Calculated properties

crystal  symmetry  case  method  result  experiment
TaWRuC  P6̄m2  -  DFT-PBEsol  density of states within about 0.2 eV of the Fermi energy 0.545 states/eV per atom; Hill-averaged shear modulus GH 134.9 GPa; modulus of elasticity (Hill average) 352.5 GPa; second-order elastic constant C11 504.9 GPa; second-order elastic constant C12 187.0 GPa; second-order elastic constant C13 199.6 GPa  -
tetragonal lanthanum vanadate  I4₁/amd  -  PET-OMAD-S (machine-learned potential)  volume 15 A^3/atom  LaVO4 (P21/c): volume 13.91 Å³/atom (diffraction)
1T-niobium ditelluride  P3̄m1  -  DFT-PBEsol  second-order elastic constant C33 39.54 GPa; second-order elastic constant C44 25.52 GPa; isotropic Poisson ratio (VRH) 0.204; vL (polycrystal) 3.260 km/s; speed of sound (shear waves, polycrystal) 1.988 km/s; ΘD (elastic) 222.4 K  -
Al₂BP₃  I4̄m2  -1% uniaxial strain along [100]  DFT-PBEsol  volume 17 A^3/atom  -